Simulation summary

rev-vdW-DF2 predicts that monoclinic Nb2Mo3Se10 (Cm) (remark: doubtful: it includes the strain energy of another functional's geometry) has a formation energy of -0.74 eV atom⁻¹.

r²SCAN gives Ta on the Cd site in stannite copper cadmium germanium selenide (I-42m) (1-in-4 replacement) an a of 5.800 angstrom, a unit-cell edge length c of 11.12 angstrom, an avg. dopant–NN distance (4 neighbors) of 2.429 angstrom and an atomic volume change ΔΩ/Ω_0 of 1.296 %.

HSE06 gives a neutral Al-on-Co antisite (site 1 of 3) in triclinic Co5Ni2Al7 (P-1) (calculated in a cell of 28 atoms) a DOS within ~0.4 eV of E_F of 0.209 states/eV per atom, a spin polarisation near the Fermi level of 8.33 %, a total spin moment per cell of 8.974 μ_B and a max. atomic spin moment m_s of 1.285 μ_B.

HSE06 predicts that orthorhombic ordered Ba0.25Sr0.5Ca0.25S (Cmmm) has a mean bond length at the Ba site for 6-fold coordination of 3.130 angstrom.

r²SCAN predicts that the (001) surface of Cr2ZrS4 (C2/m) (10.8 Å film) has a DOS within ~0.2 eV of E_F of 0.450 states/eV per atom, a spin polarisation near the Fermi level of 44.19 % and a max. atomic spin moment m_s of 3.190 μ_B.

MS-PBEl predicts that the (010) orthorhombic ScZr2P surface (Cmcm) (film thickness 10.4 Å) (remark: doubtful: it includes the strain energy of another functional's geometry) has a surface energy σ of 1.48 J/m².

HSE06 predicts that the (010) surface of Y3RhNi (P21/m) (11.8 Å film) has a calculated energy gap of 0.00 eV.

r²SCAN gives Rh2ZnB (P21/m) an a of 2.901 angstrom, a b-axis length of 5.675 angstrom and a unit-cell edge length c of 5.923 angstrom.

MACE-MPA-0 (machine-learned potential) predicts that Ag on the Cu site in monoclinic ordered CuInS1.5Te0.5 (C2) (1-in-8 replacement) has a substitutional energy of 0.19 eV.

MS-B86bl predicts that the (110) L21 Ni2CuSb surface (film thickness 6.3 Å) has a DOS within ~0.2 eV of E_F of 0.598 states/eV per atom.

PBEsol gives a neutral Ti interstitial in KTi2F7 (Cmmm) (30-atom cell) a DOS within ~0.4 eV of E_F of 0.383 states/eV per atom, a spin polarisation near the Fermi level of 83.07 %, a total spin moment per cell of 8 μ_B and a max. atomic spin moment m_s of 0.974 μ_B.

r²SCAN gives the (110) tetragonal NaAlSe2 surface (I-42d) (film thickness 4.7 Å) a surface energy σ of 0.25 J/m².

r²SCAN gives a film with its surfaces parallel to the (110) planes of BaY2Ag3 (~8 Å thick, indexed on the ordered crystal's axes) a DOS within ~0.2 eV of E_F of 1.024 states/eV per atom.

HISS gives the (0001) hexagonal Mg3YCu3 surface (P63/m) (film thickness 6.5 Å) (remark: doubtful: it includes the strain energy of another functional's geometry) a surface energy σ of 1.04 J/m².

HSE06 predicts that Ba2BiNbO6 (C2/m) has a calculated energy gap of 3.11 eV. In experiments on Ba2BiNbO6 (double perovskite, R-3), the band gap is 2.8 eV (film, 300 K, UV-vis-NIR absorption).

vdW-DF3-opt1 gives a neutral Li interstitial in trigonal BaIrRhO6 (P312) (calculated in a cell of 27 atoms) (remark: doubtful: the average over energy may be far from the value at the Fermi level itself, and can even change the other way) a DOS within ~0.4 eV of E_F of 0.707 states/eV per atom.